First-principles data

[DFT (PBEsol)] Y6NbSe12 (space group R-3), (0001) in-plane biaxial strain of -3%: electronic density of states near the Fermi level (within about 0.4 eV) = 0.380 states/eV per atom, strain energy = 14.80 meV atom⁻¹, mean in-plane stress (negative in compression) = -3.124 GPa
[DFT (PBEsol)] Cd7S5SeTe (space group R3m): electronic density of states near the Fermi level (within about 0.4 eV) = 0.133 states/eV per atom
[rev-vdW-DF2] NbW3S7Se (space group P3m1): electronic density of states near the Fermi level (within about 0.4 eV) = 0.217 states/eV per atom
[LAK] HfTiTa2Si8 (space group P2), +4.5% shear strain between [001] and [010]: electronic density of states near the Fermi level (within about 0.4 eV) = 0.246 states/eV per atom
[HISS] Ni7PtSn8 (space group P-3m1), -2.25% uniaxial strain along [1-100], other dimensions held: electronic density of states near the Fermi level (within about 0.4 eV) = 0.320 states/eV per atom, strain energy = 5.356 meV atom⁻¹, σ (uniaxial, tension positive) = -4.549 GPa
[MS-PBEl] Co2PtSiGe (space group Amm2), 6 GPa: electronic density of states near the Fermi level (within about 0.4 eV) = 0.460 states/eV per atom, max. atomic spin moment ms = 1.318 μ_B
[r2SCAN+D3(BJ)] TiWS3Se (space group P3m1), fixed NbWS3Se cell: electronic density of states near the Fermi level (within about 0.4 eV) = 0.262 states/eV per atom, G_VRH = 30.29 GPa, Young's modulus (Voigt–Reuss–Hill average) = 75.72 GPa, elastic constant C11 = 191.8 GPa, elastic constant C12 = 54.20 GPa, elastic constant C13 = 8.19 GPa
[r2SCAN meta-GGA] MnCrB4 (space group P6/mmm): electronic density of states near the Fermi level (within about 0.4 eV) = 0.320 states/eV per atom, spin polarization ratio near the Fermi energy = 34.26 %, max. atomic spin moment ms = 2.788 μ_B
[HSE06 hybrid DFT] Cu3AsSe4 (space group Pc): electronic density of states near the Fermi level (within about 0.4 eV) = 0.469 states/eV per atom
[DFT (PBEsol)] Y2Co6Al3B (space group P-6m2), under uniaxial strain of -1% in the [0001] direction: electronic density of states near the Fermi level (within about 0.4 eV) = 0.998 states/eV per atom, max. atomic spin moment ms = 0.000 μ_B, strain energy = 0.626 meV atom⁻¹, σ (uniaxial, tension positive) = -1.056 GPa
[r2SCAN meta-GGA] Ni5Si (space group Cmmm), ferromagnetic (100) planes stacked antiferromagnetically: electronic density of states near the Fermi level (within about 0.4 eV) = 1.024 states/eV per atom, max. atomic spin moment ms = 0.222 μ_B, energy with respect to the ferromagnetically initialized state = 14.83 meV per Ni atom
[DFT-LDA] Mn3Rh (space group P-4m2): electronic density of states near the Fermi level (within about 0.4 eV) = 1.213 states/eV per atom, max. atomic spin moment ms = 1.502 μ_B; vs experiment: Mn3Rh (Pm-3m): ordered moment 3.6 μB (for Mn, 77 K, neutron powder diffraction)
[HSE06 hybrid DFT] FePdSb (space group P4/nmm), up-up-down-down spin configuration: electronic density of states near the Fermi level (within about 0.4 eV) = 0.386 states/eV per atom, max. atomic spin moment ms = 3.164 μ_B
[DFT-LDA] Sc3PtGaAl2SnGe (space group Ima2): electronic density of states near the Fermi level (within about 0.4 eV) = 0.495 states/eV per atom
[MS-B86bl] Hf3O (space group P-31c): electronic density of states near the Fermi level (within about 0.4 eV) = 0.404 states/eV per atom
[HSE06+D3(BJ)] AlIn5N5As (space group P-6m2): electronic density of states near the Fermi level (within about 0.4 eV) = 0.102 states/eV per atom
[r2SCAN+D3(BJ)] HfZr2TiTe8 (space group P2/m): electronic density of states near the Fermi level (within about 0.4 eV) = 0.325 states/eV per atom
[r2SCAN meta-GGA] anticotunnite Mg2Si: electronic density of states near the Fermi level (within about 0.4 eV) = 0.161 states/eV per atom
[WC] Sn5Pb4Si3 (space group P3m1): electronic density of states near the Fermi level (within about 0.4 eV) = 0.242 states/eV per atom
[TM] MgCdSc3Ag (space group I4/mmm): electronic density of states near the Fermi level (within about 0.4 eV) = 0.977 states/eV per atom
[r2SCAN+rVV10] Sb6SeS5 (space group P1): electronic density of states near the Fermi level (within about 0.4 eV) = 0.099 states/eV per atom
[vdW-DF-cx] Ti2TaMoGeSi (space group Pm), applied [001]–[010] shear of +3.6%: electronic density of states near the Fermi level (within about 0.4 eV) = 0.700 states/eV per atom
[DFT (PBEsol)] PuIn2 (space group Cmmm), (100) in-plane biaxial strain of +2.25% (remark: not the ground state): electronic density of states near the Fermi level (within about 0.4 eV) = 2.556 states/eV per atom, max. atomic spin moment ms = 5.240 μ_B, strain energy = 6.839 meV atom⁻¹, mean in-plane stress (negative in compression) = 1.890 GPa
[DFT-LDA] In6AlAs2Bi5 (space group Cm): electronic density of states near the Fermi level (within about 0.4 eV) = 0.106 states/eV per atom